{"formula": "L10 CoNi", "xc": "r2SCAN", "density [g/cm³]": 9.19, "energy above competing phases [meV/atom]": 12, "cohesive energy [eV/atom]": 4.70, "states at Fermi level [per eV per atom]": 0.62}
{"formula": "PdHg(101) (P4/mmm)/InF3(0001) (R-3c) interface", "xc": "r2SCAN+rVV10", "remark": "this method failed a lab check: work of separation", "work of separation [J/m²]": 0.566}
{"formula": "monolayer MoSe2 stacked on monolayer PdSe2", "xc": "r2SCAN+rVV10 with HSE06 band edges", "electron barrier from the lower sheet into the upper [eV]": -0.130}
{"formula": "TaRu(111) (P4/mmm)/AlN(10-10) (P6_3mc) interface, coincidence cell 2", "xc": "r2SCAN+rVV10", "remark": "this method failed a lab check: work of separation", "work of separation [J/m²]": 2.86}
{"formula": "Pb(100)/ML MoS2 junction", "xc": "r2SCAN+rVV10 with HSE06 band edges", "remark": "this method failed a lab check: a barrier's change between two contacts, against spectra", "electron barrier [eV]": 0.315, "hole barrier [eV]": 1.76}
{"formula": "Ta12Ni11B10(20-21) surface", "sg": "P-6m2", "case": "spin-restricted", "xc": "r2SCAN", "surface energy [J/m2]": 2.62}
{"formula": "CdSe(000-1) covered by Ni", "xc": "r2SCAN with HSE06 band edges", "remark": "this method failed a lab check: a barrier's change between two contacts on one III–V crystal; this method failed a lab check: a barrier's change between two nitrides or other such compounds on Si or Ge", "electron barrier [eV]": 0.338, "hole barrier [eV]": 1.08}
{"formula": "In0.5Ga0.5As0.0625Sb0.9375/In0.4375Al0.5625As0.6875Sb0.3125 interface, pseudomorphic on In0.125Al0.875Sb(001)", "xc": "HSE06 + spin-orbit coupling", "electron barrier from the first layer into the second [eV]": 0.111, "hole barrier from the first layer into the second [eV]": 0.448, "theoretical first layer's gap [eV]": 0.239, "theoretical second layer's gap [eV]": 0.799}
{"formula": "TiTaVCr3", "sg": "R3m", "xc": "r2SCAN", "density [g/cm³]": 8.76, "energy above competing phases [meV/atom]": 42, "cohesive energy [eV/atom]": 4.64, "states at Fermi level [per eV per atom]": 0.45}
{"formula": "Au(100) (Fm-3m)/IrP3(100) (Im-3) interface", "xc": "r2SCAN+rVV10", "remark": "this method failed a lab check: work of separation", "work of separation [J/m²]": 1.77}
{"formula": "Fm-3m ThO2(111) on R-3m Ba3Nb2O8(0001)", "xc": "r2SCAN+rVV10", "work of separation [J/m²]": 0.663, "shortest distance across [Å]": 2.33, "interface dipole [eV]": 2.11}
{"formula": "MgBr2(0001) (P-3m1)/ScAlN2(010) (Pmc2_1) [wurtzite (10-10)] interface", "xc": "r2SCAN+rVV10", "work of separation [J/m²]": 0.365, "shortest distance across [Å]": 3.20, "interface dipole [eV]": -0.501}
{"formula": "Pt(111) (Fm-3m)/TaSb2(10-1) (C2/m) interface, coincidence cell 3", "xc": "r2SCAN+rVV10", "work of separation [J/m²]": 2.37, "shortest distance across [Å]": 2.52, "contact potential [eV]": 0.974}
{"formula": "W2Ni3P", "sg": "R-3m", "xc": "r2SCAN", "density [g/cm³]": 13.45, "cohesive energy [eV/atom]": 5.79, "states at Fermi level [per eV per atom]": 0.65}
{"formula": "VN(100) (Fm-3m)/ZrN(100) (Fm-3m) interface", "xc": "r2SCAN+rVV10", "work of separation [J/m²]": 1.79, "shortest distance across [Å]": 2.39, "contact potential [eV]": 1.58}
{"formula": "SnS2(0001) (P-3m1)/KErTe2(10-14) (R-3m)", "xc": "r2SCAN+rVV10 with HSE06 band edges", "remark": "4f levels left out", "valence offset (film less substrate) [eV]": -2.28, "conduction offset (film less substrate) [eV]": -1.65}
{"formula": "SrO(100) (Fm-3m)/ZrO2(001) (P4_2/nmc) interface", "xc": "r2SCAN+rVV10", "work of separation [J/m²]": 0.973, "shortest distance across [Å]": 2.55, "interface dipole [eV]": -2.11}
{"formula": "Pm-3m TmAu(100) on Pnma TiSi(210)", "xc": "r2SCAN+rVV10", "work of separation [J/m²]": 2.54, "shortest distance across [Å]": 2.71, "contact potential [eV]": -0.781}
{"formula": "Fd-3m La2Hf2O7(110) on F-43m GaP(110)", "xc": "r2SCAN+rVV10", "work of separation [J/m²]": 0.906, "shortest distance across [Å]": 1.91, "interface dipole [eV]": -1.69}
{"formula": "tetragonal Ni3P", "xc": "r2SCAN", "volume [Å³/atom]": 10.6, "measured": "volume = 10.98 Å³/atom (diffraction)"}
{"formula": "Th2Hf2Cu2O", "sg": "I4/mmm", "xc": "r2SCAN", "mass that the first step takes up as Mg [%]": 1.3}
{"formula": "monolayer GaS on ZrN(100)", "xc": "r2SCAN+rVV10", "remark": "the sheet didn't stay whole", "unrelaxed work of separation [J/m²]": 1.75, "spacing [Å]": 2.76, "work function of the contact [eV]": 2.15, "change of vacuum level on adding the sheet [eV]": 1.99}
{"formula": "CdS(110) (F-43m)/BAs(110) (F-43m) interface", "xc": "r2SCAN+rVV10", "work of separation [J/m²]": 0.849, "shortest distance across [Å]": 1.92, "interface dipole [eV]": -0.502}
{"formula": "ZnTe(001) covered by ZrC", "xc": "r2SCAN with HSE06 band edges", "remark": "this method failed a lab check: a barrier's change between two contacts on one III–V crystal; this method failed a lab check: a barrier's change between two nitrides or other such compounds on Si or Ge", "electron barrier [eV]": 0.636, "hole barrier [eV]": 1.32}